Simulation summary

Calculations on the (11-20) surface of GaNb4Se8 (space group R3m) with r2SCAN yield an adsorption energy of intact CH4 (r²SCAN) of -0.38 eV.
With r2SCAN, we obtain for tetragonal Co9S4 (space group #87) a formation energy of -0.15 eV atom⁻¹.
Calculations on rhombohedral Zn3(AsO4)2 (zinc arsenate) (space group #146) with r2SCAN yield a net spin moment of 0.00 μB/atom.
With PBEsol, we obtain for the tetragonal ZrIrPt2(111) surface (space group #123) a surface energy per unit area of 2.37 J m-2.
With r2SCAN, we obtain for orthorhombic HfTa2P (space group #63) a formation energy of -0.80 eV atom⁻¹.
With r2SCAN, we obtain for Mg3HgB6O13 (space group Cm) a net spin moment of 0.00 μB/atom.
Calculations on the trigonal ordered Cs0.5Rb0.5SnP(11-20) surface (space group #156) with r2SCAN yield an E_vac − E_VBM of 3.10 eV.
Calculations on Sr2NbO4 (space group I4/mmm) with r²SCAN+rVV10 yield a largest atomic magnetic moment of 0.31 μB, a magnetization of 0.00 T, an absolute DOS spin polarization at E_F of 0.00 % and an E(lowest non-FM order) − E(FM) of -8 meV per magnetic atom.
Calculations on monoclinic Li3SrCaPN4 (space group #11) with r²SCAN+U ΔSCF, scaled to measurement (remark: in a strongly distorted host) yield an est. first 4f-to-5d transition energy of Ce(III) in absorption of 1.71 eV.
With the study of doping limits (r²SCAN, against HSE06's band edges), we obtain for monoclinic Hf2N2Po (space group #15) a p-type dopability limit above the valence band edge of -0.66 eV and an upper limit of the Fermi level under n-type doping, measured down from the CBM of 0.00 eV.
Calculations on FeSbO3 (space group R-3) with r²SCAN+U yield a volume per atom of 16.0 Å³ per atom.
With r2SCAN, we obtain for tetragonal Ga2Al7 (space group #123) a G of 29 GPa and a tensile modulus of 79 GPa.
With HSE06, we obtain for monoclinic LiCa7Cu8O16 (space group #8) a D_calc of 4.67 g/cc and an energy relative to the most stable decomposition products of 65 meV per atom.
With r2SCAN, we obtain for tetragonal La2Sc2Sn2O (space group #139) a D_calc of 6.03 g/cc, an energy relative to the most stable decomposition products of -33 meV per atom, a cohesion energy of 5.20 eV atom⁻¹ and a total density of states (TDOS) at E_F of 0.33 per eV per atom.
Calculations on trigonal RbBaBiF6 (space group #143) with PET-MAD corrected by r²SCAN+U, by classical dynamics yield an activation energy for F diffusion in the perfect crystal from MD with a DFT-corrected potential of 2.31 eV, a base-10 logarithm of the fluorine tracer diffusion coefficient (or its upper limit) in the pristine crystal at 800 K from molecular dynamics using a DFT-corrected interatomic potential of -8.34 cm²/s and a log σ_ion (or upper bound) for F in the ideal lattice at T = 800 K of -3.26 log₁₀ of S/cm.
Calculations on rhombohedral LaYO3 (lanthanum yttrium oxide) (space group #148) (site: La1) with an estimate of Ce³⁺'s light (PBEsol ΔSCF and a learned potential's force constants, scaled to measurement) yield an estimated Ce³⁺ 5d→4f emission energy of 1.66 eV.
With r2SCAN, we obtain for the (112) surface of Ni5CuGe2 (space group I4/mmm) (no spin) a surface energy per unit area of 1.90 J m-2.
Calculations on the orthorhombic ordered TiGe1.5Si0.5(113) surface (space group #51) with r2SCAN yield an E_vac − E_F of 4.48 eV.
Calculations on PdTiO3 (space group R-3) with r²SCAN+U yield a D_calc of 5.92 g/cc and an energy relative to the most stable decomposition products of 215 meV per atom.
With r2SCAN, we obtain for the hexagonal Hf5Sb3As(10-11) surface (space group #193) (remark: perhaps lowered by a distortion) a surface energy per unit area of 1.02 J m-2.
With HSE06, we obtain for cubic Zn8PtTe7 (space group #216) a theoretical band gap of 1.25 eV.
With r²SCAN with the RPA's correction, we obtain for a neutral vacant Pd site (Va_Pd) in D024 TiPd3 (space group #194) a RPA-corrected E_f(V_Pd) of 2.33 eV.
Calculations on BaLaHf2N4 (space group P4/nmm) with r2SCAN yield a formation energy of -1.61 eV atom⁻¹.
Calculations on SrPdSi (space group P213) with RPBE yield a DFT (RPBE) adsorption energy for H* of -0.35 eV.
With PBEsol, we obtain for tetragonal TaMo2Ga (space group #129) a formation energy of -0.09 eV atom⁻¹.
Calculations on tetragonal ZrNbGe (space group #129) with r2SCAN yield a D_calc of 7.60 g/cc, an energy relative to the most stable decomposition products of 12 meV per atom, a cohesion energy of 6.09 eV atom⁻¹ and a total density of states (TDOS) at E_F of 0.41 per eV per atom.
With r²SCAN+rVV10, we obtain for tetragonal Ra2InSb2F (space group #132) a compression modulus of 36 GPa.
With r²SCAN+rVV10, we obtain for the orthorhombic InSn2Bi(102) surface (space group #59) an E_vac − E_F of 4.12 eV.
With RPBE, we obtain for WRu2Os (space group Cmcm) (slab: large) a DFT (RPBE) adsorption energy for O* of -0.60 eV.
With r²SCAN+U+rVV10, we obtain for monoclinic Mn2GeSi4O12 (space group #5) a theoretical band gap of 2.46 eV.
With r²SCAN+rVV10, we obtain for a neutral vacant Ag site (Va_Ag) in rhombohedral Ag2CdSn3Se2S6 (space group #166) (Ag-rich limit) an E_f of 1.08 eV.
Calculations on orthorhombic Pd3Te2 (space group #63) with r2SCAN yield a net spin moment of 0.00 μB/atom.